First-principles data

## ZrSeTe (P3m1)
rev-vdW-DF2 results
volume: 28.3 Å³/atom

## LiNbO3-type MgSiO3
SevenNet-0 (machine-learned potential) results
volume: 8.6 Å³/atom
experiment: MgSiO3 (Pbca): volume 10.42 Å³/atom (diffraction)

## SnSeTe, 2D form
PBE results
average nearest-neighbor distance: 2.839 angstrom
thickness excluding van der Waals radii: 3.408 angstrom
cell parameter a: 3.988 angstrom
⟨d_NN⟩ (Sn site, 6-fold coordination): 2.867 angstrom

## CdS2 (Pa-3), in the ZnS2 lattice
PBEsol results
bulk modulus B_0: 169 GPa